Calculated properties

DFT (PBE) predicts that Co1 Hf1 Si1 [F-43m] (remark: without LO-TO splitting) has a highest-frequency Γ mode without LO–TO splitting of 258 cm^-1. r²SCAN+rVV10 predicts that a (010) slab of Mo1 W1 [Cmmm] (d_slab = 11.2 Å) has a density of electronic states g(E) within roughly 0.2 eV on either side of the Fermi level of 0.659 states/eV per atom. DFT-LDA gives a (11-20) slab of As1 In4 N1 P2 [R3m] (d_slab = 6.1 Å) (remark: doubtful: it includes the strain energy of another functional's geometry) a γ_surf of 0.73 J/m². rev-vdW-DF2 predicts that a freestanding sheet of Hf1 O3 Sn1 [R-3] (1-layer) has an E_form of -2.73 eV/atom. PET-MAD-S 1.6 (machine-learned potential) gives Cl3 Ge1 Rb1 [P21/m] an E_form of -1.52 eV/atom. B3LYP gives a neutral S vacancy (site 4 of 4) in GeSb2S4 [R3m] (28-atom cell) a computed widest DOS gap near the Fermi level E_F of 0.860 eV and a computed E_gap (HOMO-LUMO) of 0.860 eV. Experimentally, SnS0.75Se0.25 (alloy, orthorhombic, Pnma) has a smallest direct gap of 1.2 eV (film, UV-Vis transmission). r2SCAN meta-GGA predicts that S3 Se1 Sn4 [Pm] has a computed direct band gap of 1.132 eV. DFT (PBEsol) predicts that a sulfur dopant on a nitrogen site in Ti2InN MAX phase (1-in-8 replacement) has a ΔE_sub of 2.04 eV. PET-OMat-S (machine-learned potential) gives a neutral lithium self-interstitial in ilmenite-type LiTaO3 [R-3] (40-atom host supercell, chemical potentials taken from the elemental phases) a formation energy of -1.31 eV. r2SCAN meta-GGA gives a (10-10) slab of Pt1 Rh1 [R-3m] (d_slab = 3.9 Å) a γ_surf of 2.22 J/m². DFT (PBEsol) predicts that a neutral lanthanum vacancy defect in K1 La1 O2 [R-3m] (28-atom host supercell) has an average outward movement of the atoms coordinating the defect site of 0.416 Å and a maximum host-atom displacement Δr_max of 0.421 Å. DFT (PBEsol) gives the (11-20) surface of Co2Cu [P-3m1] (4.9 Å film) a workfunction of 4.48 eV. MACE-MPA-0 (machine-learned potential) gives a neutral nitrogen vacancy defect (site 2 of 6) in Al1 Ga3 In2 N6 [P3m1] (36-atom host supercell, chemical potentials taken from the elemental phases) a formation energy of 2.46 eV. DFT (PBE) gives a (001) slab of Mo2 W1 [Fmmm] (d_slab = 13.3 Å) a workfunction of 4.54 eV. DFT (PBE) predicts that a chlorine dopant on a boron site in B2 C4 Li1 [Cmmm] (1-in-8 replacement) has a ΔE_sub of 1.92 eV. MACE-MPA-0 (machine-learned potential) predicts that a neutral boron self-interstitial in β-FeB [Pnma] (Fe-rich case, periodic cell with 32 atoms) has a formation energy of 3.34 eV. DFT (PBEsol) gives the (001) surface of HfTi4N5 [Immm] (22.7 Å film) a workfunction of 3.09 eV. PBE+D3 predicts that Al1 In3 O6 [R3] has a computed band gap of 1.51 eV. r2SCAN meta-GGA predicts that a (10-10) slab of 4H-SiC [P63mc] (10.7 Å thick hydrogen-passivated film) has an ionisation energy of 5.20 eV. DFT (PBEsol) gives a (110) slab of Fe2 Pd1 Ru1 [P4/mmm] (d_slab = 6.3 Å) (remark: not the ground state) an avg. NN distance r_NN of 2.508 Å, a slab thickness between the outermost nuclei of 4.310 Å and a minimum distance between any two atoms of 2.446 Å. rev-vdW-DF2 gives IrAgSi2 [Pmn21] (remark: doubtful: it includes the strain energy of another functional's geometry) an E_form of -0.04 eV/atom. revPBE gives a (010) slab of Hf1 O4 Ti1 [P21212] (d_slab = 5.1 Å) (remark: doubtful: it includes the strain energy of another functional's geometry) a γ_surf of 0.87 J/m². DFT (PBEsol) gives a neutral yttrium vacancy defect (site 1 of 4) in Al1 In1 N6 Y4 [P3m1] (36-atom host supercell) (remark: doubtful: the moment doesn't fit the electron count, so bands are partly filled on this k-mesh) a total magnetization of the cell of 1.946 μB and a maximum spin magnetic moment on a single atom of 0.180 μB. DFT (PBEsol) gives Pd1 Ru3 [Pm-3m] a mixing energy relative to Pd and Ru in the Fm-3m structure of 154.7 meV atom⁻¹, a Poisson's ratio from the Hill-averaged bulk and shear moduli of 0.256, a speed of sound (longitudinal, polycrystalline) of 6.627 km/s, a polycrystalline shear wave velocity of 3.793 km/s and an elastic Debye temperature θ_D of 525.5 K. PBE+D3(BJ) gives a sheet of InSbTe3 [R3m] (3 layers) an avg. NN distance r_NN of 2.972 Å, a distance between the outermost atomic planes of 26.72 Å and an average interlayer spacing of 9.815 Å. DFT (PBEsol) gives a neutral C-on-Si antisite (site 1 of 2) in Ge5Si2C [P3m1] (32-atom cell, from the pure elements) a formation energy of 1.60 eV. SevenNet-l3i5+D3(BJ) (machine-learned potential) predicts that Al1 Ga4 In1 N6 [Cm] has an E_form of -0.64 eV/atom. DFT (PBE) predicts that Li3 Mg5 [Im-3m] has a computed band gap of 0.00 eV. DFT-LDA gives a freestanding sheet of C2 Pb3 Si1 [P3m1] (1-layer) (remark: doubtful) a workfunction of 4.78 eV. vdW-DF-C09 predicts that Se1 Te1 Zr1 [P3m1] has an E_form of -1.17 eV/atom. DFT (PBEsol) predicts that Ge1 Ni1 Pd1 Si1 [Pm] has a density of electronic states g(E) within roughly 0.4 eV on either side of the Fermi level of 0.297 states/eV per atom and a mixing enthalpy with respect to Pmc21 Ni2GeSi and Pmc21 Pd2GeSi of 42.61 meV atom⁻¹. r²SCAN+rVV10 predicts that W6Re [C2/m] has a density of electronic states g(E) within roughly 0.4 eV on either side of the Fermi level of 0.568 states/eV per atom.